Within r²SCAN+D4, SrCs₂F₄ (space group I4/mmm) is found to have a volume of 23.8 A^3/atom.

Within DFT-PBEsol, CuAuZr₂ (space group Pmm2) is found to have a volume of 18.0 A^3/atom.

Within DFT-r2SCAN, AlCaAsO (space group P6₃mc) is found to have a volume of 18.5 A^3/atom.

Within PET-OMAD-S (machine-learned potential), B₃P₂Sb (space group Imm2) is found to have a volume of 13.3 A^3/atom.

ordered TiPTe₀.₅Se₀.₅ (space group Imm2) was studied in DFT-PBEsol, where its volume equals 17.1 A^3/atom.

Within DFT-PBEsol, InCoSi (space group P2₁/m) ((010) biaxial strain, ε = +2%) is found to have a volume of 15.5 A^3/atom.

Within DFT-r2SCAN, AlInN2 (space group Pmc21) is found to have a volume of 12.8 A^3/atom.

InPd₅Sb (space group P4/mmm) was studied in BEEF-vdW, where its volume equals 18.2 A^3/atom.

Within HSE03, PtBaCs₂O₄ (space group I4̄m2) is found to have a volume of 20.5 A^3/atom.

Experiment gives BAs (F-43m) at ambient pressure a volume of 13.63 Å³/atom (diffraction). wurtzite boron monoarsenide (at 12 GPa) was studied in PET-OMAD-S+D3(BJ) (machine-learned potential), where its volume equals 12.4 A^3/atom.

GaAuLaCa (space group F4̄3m) was studied in vdW-DF-C09, where its volume equals 24.4 A^3/atom.

Ga₂GeO₅ (space group Cmcm) was studied in DFT-r2SCAN, where its volume equals 10.7 A^3/atom.

BiFeLa₃ (space group R3m) was studied in HSE12s+SOC, where its volume equals 29.3 A^3/atom.

Within HISS, Ag₄Mg₂LaSr₅ (space group I4/mmm) is found to have a volume of 32.6 A^3/atom.

Within Stillinger-Weber (force field), ordered Zn₀.₄Cd₀.₆S₀.₂Se₀.₈ (space group Imm2) ((001) biaxial strain, ε = -0.75%) is found to have a volume of 24.8 A^3/atom.

In the lab, unstrained InAs (F-43m) shows a volume of 27.79 Å³/atom (diffraction). Within optB88-vdW, rock-salt indium monoarsenide (space group Fm3̄m) ([110] axis strained uniaxially by -1.5%) is found to have a volume of 24.3 A^3/atom.

AlCa₃AsO₃ (space group P6₃/mmc) was studied in DFT (LDA), where its volume equals 18.7 A^3/atom.

ordered Ta₀.₇₅Nb₀.₂₅AsO (space group P1) was studied in DFT-r2SCAN, where its volume equals 15.6 A^3/atom.

TaZrK₂O₆ (space group Fm3̄m) was studied in MS2, where its volume equals 13.7 A^3/atom.

Experiment gives VF5 (Pnma) at ambient pressure a volume of 14.16 Å³/atom (diffraction). VF5 (space group P4/n) (at 1.5 GPa) was studied in vdW-DF2, where its volume equals 13.0 A^3/atom.

Nb₃TaBC₃ (space group Cm) was studied in N12, where its volume equals 10.7 A^3/atom.

Pb2ScTaO6 (space group P4/mmm) was studied in MACE-MPA-0 (machine-learned potential), where its volume equals 13.8 A^3/atom.

Al₂GaP₃ (space group P3m1) (at 1 GPa) was studied in DFT-r2SCAN, where its volume equals 20.2 A^3/atom.

Sr2TeH2 (space group I4/mmm) was studied in PET-MAD-S 1.6 (machine-learned potential), where its volume equals 22.5 A^3/atom.